Task: estimate the r2SCAN meta-GGA result for MoWSr2O6 [Fm-3m].
Answer: net moment 0.20 μB per atom

Q: What does HSE06 hybrid DFT give for Hf3CrN4 [C2/m]?
A: The net moment is 0.23 μB per atom.

Task: estimate the DFT (PBEsol) result for C14 ScFe2 [P63/mmc] (-3% biaxial strain in the (10-10) plane, other dimensions held).
Answer: net moment 0.67 μB per atom
In the lab, unstrained ScFe2 (P63/mmc) shows a net moment of 0.967 μB/atom (at 4.2 K, by magnetometry).

Q: What does RPBE give for cuprous chromite [C2/m]?
A: The net moment is 0.00 μB per atom.

Q: What does DFT-LDA give for Co4NbTi [F-43m] (remark: doubtful)?
A: The net moment is 0.00 μB per atom.

Q: What does optB86b-vdW give for VMnAsP [P3m1] (at 1.5 GPa)?
A: The net moment is 0.38 μB per atom.

Q: What does r2SCAN meta-GGA give for orthorhombic Mn2Ca3O7 [Cmc21] (under uniaxial strain of +1.5% in the [001] direction)?
A: The net moment is 0.50 μB per atom.

Task: estimate the RPBE result for PbFe2BaO6 [P4/mmm] (ε_biax = -0.8% in the (001) plane).
Answer: net moment 0.72 μB per atom

Q: What does DFT-LDA give for cubic SRO (remark: not the ground state)?
A: The net moment is 0.23 μB per atom.
Measurements on SrRuO3 (Pnma) find a saturation moment per atom of 0.32 μB.

Task: estimate the DFT (PBE) result for ReMo2S6 [P3m1].
Answer: net moment 0.05 μB per atom

Task: estimate the DFT (PBEsol) result for NiCoIrNb [Pmmm].
Answer: net moment 0.14 μB per atom

Q: What does vdW-DF2 give for VPtS4 [C2/m] (on the lattice of VPtSe4)?
A: The net moment is 0.19 μB per atom.